First-principles data

At the HSE06 hybrid DFT level, Co3Mo2Al (No. 123) shows a volume of 12 Å³/atom. At the r2SCAN meta-GGA level, MgCdScN (No. 6) (Pm chemical order, 33% hetero-pairs) shows a volume of 18 Å³/atom. At the r2SCAN meta-GGA level, NiAg8In5 (No. 38) shows a volume of 19 Å³/atom. At the r2SCAN meta-GGA level, YPd4Cu2Si (No. 166) shows a volume of 15 Å³/atom. At the DFT (PBEsol) level, Sr2GaP2O8F2 (No. 14) ((001)-plane biaxial strain: +1.5%) shows a volume of 13 Å³/atom. Measurements on NiSi2 (Fm-3m) find a volume of 13.17 Å³/atom (diffraction). At the SevenNet-l3i5 (machine-learned potential) level, NiSi2 (No. 225) shows a volume of 13 Å³/atom. As measured, unstrained Ni2In (P63/mmc) has a volume of 13.56 Å³/atom (diffraction). At the DFT (PBEsol) level, Ni2In (No. 62) (+0.5% strain applied along the [001] axis) shows a volume of 13 Å³/atom. At the DFT (PBEsol) level, RuPtPdSi3 (No. 99) shows a volume of 14 Å³/atom. According to PET-OMat-S (machine-learned potential), Ni2SSe (No. 132) has a volume of 17 Å³/atom. Experimentally, unstrained BiInO3 (Pna21) has a volume of 13.99 Å³/atom (diffraction). At the PET-MAD-S 1.6 (machine-learned potential) level, BiInO3 (No. 33) ((100)-plane biaxial strain: +2.25%) shows a volume of 14 Å³/atom. According to PET-OMAD-S (machine-learned potential), V3Te (No. 121) has a volume of 15 Å³/atom. According to SevenNet-0 (machine-learned potential), Zr6Co4Si3Ge3 (No. 38) has a volume of 16 Å³/atom. In the lab, C6H2Cl2O4 (P21/c) at ambient pressure shows a volume of 12.31 Å³/atom (100 K, diffraction). At the rVV10 level, C6H2Cl2O4 (P21/c) (at 1.5 GPa) shows a volume of 11 Å³/atom. At the vdW-DF2 level, NbGe2 (I4/mmm) (-1.5% biaxial strain in the (001) plane) shows a volume of 18 Å³/atom. At the DFT (PBEsol) level, BaPdO3 (P63/mmc) shows a volume of 14 Å³/atom. At the DFT-LDA level, PbSi4C (No. 156) shows a volume of 18 Å³/atom. According to DFT (PBEsol), Cr2PdSe6 (No. 162) (at p = 2 GPa) has a volume of 19 Å³/atom. According to rigid-ion Morse (force field), SnSiO4 (P312) has a volume of 20 Å³/atom. According to r2SCAN+D3(BJ), C8H6Se2 (P21/c) (at 6 GPa) has a volume of 10 Å³/atom. According to HSE06+D3, Ga4Al4Se7S (No. 156) ((0001)-plane biaxial strain: +4.5%) has a volume of 26 Å³/atom. As measured, unstrained Co2B (I4/mcm) has a volume of 8.85 Å³/atom (diffraction). At the SOGGA11 level, Co2B (No. 140) (-1% strain applied along the [110] axis) shows a volume of 9 Å³/atom. As measured, unstrained MnNi2Sb (Fm-3m) has a volume of 13.50 Å³/atom (diffraction). At the PET-OMat-S (machine-learned potential) level, Heusler MnNi2Sb (+1% strain applied along the [001] axis) shows a volume of 14 Å³/atom. According to rVV10, C22Br14 (No. 12) has a volume of 20 Å³/atom. At the mBEEF level, chalcopyrite CdSnAs2 shows a volume of 29 Å³/atom. Experimentally, Au3Cu (Pm-3m) has a volume of 17.07 Å³/atom (diffraction). At the EAM (force field) level, Au3Cu (No. 139) shows a volume of 15 Å³/atom. When unstrained BaAl2O4 (P6322) is measured, the volume is 14.88 Å³/atom (diffraction). According to MACE-MPA-0 (machine-learned potential), paraelectric BaAl2O4 ((0001)-plane biaxial strain: +1.2%) has a volume of 16 Å³/atom. At the MACE-MPA-0 (machine-learned potential) level, Re13Fe3 (Amm2) shows a volume of 14 Å³/atom. In the lab, unstrained FeAl (Pm-3m) shows a volume of 12.32 Å³/atom (diffraction). At the rev-vdW-DF2 level, B2 FeAl ((111)-plane biaxial strain: -0.8%) shows a volume of 12 Å³/atom. At the DFT (PBEsol) level, CoWSb2 (No. 194) shows a volume of 18 Å³/atom. According to r2SCAN+rVV10, Ru11Si5 (No. 221) has a volume of 13 Å³/atom. According to optPBE-vdW, FeCoNi2 (No. 139) ((001)-plane biaxial strain: +1.2%) has a volume of 11 Å³/atom. At the HSE06 hybrid DFT level, Mn3Co2IrSi6 (No. 12) shows a volume of 11 Å³/atom.